Calculated properties

When MoMnTa8 in P-1 (P = 10 GPa) is calculated with r2SCAN, the atomic volume is 16.3 Å^3/atom. When Cu2BaSiS4 in I-42m is calculated with mBJ, the directionally averaged hole effective mass (harmonic mean) is 1.012 m_0. When Ge6SSe4Te in P3m1 is calculated with LDA (remark: doubtful: the gap is so narrow that the bands may be inverted), the directionally averaged hole effective mass (harmonic mean) is 0.329 m_0. When HgCdMg2Te4 in Pm is calculated with r2SCAN, the calculated Eg^dir is 1.059 eV. When Zn3Cd2O5 in R-3m is calculated with BLYP (remark: doubtful: it includes the strain energy of another functional's geometry), the ΔHf is -1.30 eV per atom. We ran PET-MAD-S 1.6+D3(BJ) (machine-learned potential) on Sr3CaSe8 in P2 (+2.4% uniaxial strain along [001]) and found that its atomic volume is 28.0 Å^3/atom. When delafossite silver gallium oxide in R-3m (under +4.5% shear between [11-20] and [0001]) is calculated with LDA (remark: without LO-TO splitting), the ω_max(Γ) is 674 1/cm. In the lab, unstrained AgGaO2 (3-layer polytype, R-3m) shows a highest zone-centre phonon of 674 cm⁻¹ (powder, Raman). We ran HSE12 on Ti2S in P63/mmc and found that its calculated bandgap is 0.00 eV. As measured, Ti2S (Pnnm) has a band gap of 0 eV (metallic, no gap). When Mo5Nb in Cmmm is calculated with HSE06, the ΔHf is -0.06 eV per atom. We ran r2SCAN on Sn2Zn2As3Sb in C2 (-2.4% (001) biaxial strain) and found that its strain energy is 10.44 meV atom⁻¹ and its average of the two in-plane principal stresses (tension taken as positive) is -2.666 GPa. When H5NBr2 in Imm2 (P = 6 GPa) is calculated with HSE06+D3, the calculated bandgap is 6.14 eV. When Ba2SbBr in R-3m is calculated with PBEsol (remark: without LO-TO splitting), the ω_max(Γ) is 112 1/cm. When CuRh in P4/mmm is calculated with r2SCAN+rVV10, the electronic density of states near the Fermi level (within about 0.2 eV) is 1.001 states/eV per atom, the average Fermi velocity is 3.924 10⁵ m/s, the spin polarisation near the Fermi level is -48.41 % and the largest atomic spin magnetic moment is 0.865 Bohr magnetons. We ran WC on Fe3Ti2P2 in R3m (lattice parameters set to Ti2Ru3P2 values) and found that its calculated Eg^dir is 0.754 eV. When TaFeSe3 in P21/m is calculated with r2SCAN+D3(BJ) (remark: not the ground state), the average distance from Se to its 3 nearest neighbors is 2.534 Å. When Ge2SeTe in R3m (+3% uniaxial deformation along [1-100]) is calculated with r2SCAN+rVV10 (remark: without LO-TO splitting), the ω_max(Γ) is 213 1/cm. When HfTi2N2 in Immm (at 2.5 GPa) is calculated with r2SCAN, the cell parameter a is 3.104 Å, the b-axis length is 4.095 Å, the cell parameter along the c axis is 9.565 Å, the density ρ is 8.255 g/cm³, the avg. NN distance rNN is 2.090 Å and the distance from titanium to the closest atom in its first coordination shell is 2.059 Å. We ran r2SCAN+SOC on Nb6C2ON3 in Cm (-1.2% biaxial strain in the (001) plane) and found that its calculated bandgap is 0.00 eV. We ran MACE-MPA-0 (machine-learned potential) on CuNb3O8 in C2/c and found that its atomic volume is 12.2 Å^3/atom. As measured, CuNb3O8 (P21/c) has a volume of 11.67 Å³/atom (diffraction). We ran r2SCAN on lithium metavanadate in Cm and found that its static dielectric constant is 5.3. As measured, LiVO3 (C2/c) has a static permittivity of 20 (single crystal, along Z). We ran HSE06 on CsYIn2I4Br2 in P1 and found that its calculated bandgap is 2.97 eV. When Cd6ZnS7 in R3m is calculated with PET-OMat-S (machine-learned potential), the atomic volume is 25.3 Å^3/atom. We ran PBEsol on ReV in Pm-3m and found that its atomic volume is 13.6 Å^3/atom. We ran r2SCAN-L on Cu4HgHf in F-43m and found that its ΔHf is -0.08 eV per atom. When BiCu5 in C2/m is calculated with PET-MAD-S 1.6 (machine-learned potential), the lowest optical phonon frequency at Γ (imaginary shown as negative) is -32.23 1/cm. When MnK2F2Cl4 in I4/mmm is calculated with evGW0@r2SCAN, the calculated bandgap is 4.50 eV. When AlTiSc2N in P4/mmm is calculated with PBEsol, the lowest optical phonon frequency at Γ (imaginary shown as negative) is 206.7 1/cm, the phonon-limited basal-plane resistivity at 300 K is 30.46 uOhm cm, the phonon contribution to the c-axis resistivity at 300 K is 33.89 uOhm cm, the EPC constant λ is 0.354 and the electronic mean free path ℓ at 300 K is 4.498 nm. We ran r2SCAN on In2Ga2S3Se in Cm and found that its electron effective mass is 0.19 m_0. When ZnGaYLa in F-43m (lattice parameters set to LaYGaAl values) is calculated with HSE06, the electronic density of states near the Fermi level (within about 0.2 eV) is 0.536 states/eV per atom and the average Fermi velocity is 4.293 10⁵ m/s. We ran LDA on AlGaB2As4 in Amm2 and found that its B0 is 102 GPa. When CdAg2GeTe2Se2 in C2 is calculated with HSE06, the calculated Eg^dir is 0.729 eV. We ran r2SCAN+rVV10 on β-digallium triselenide (+1.6% (001) biaxial strain) and found that its atomic volume is 25.2 Å^3/atom. Experimentally, unstrained Ga2Se3 (Cc) has a volume of 24.56 Å³/atom (diffraction).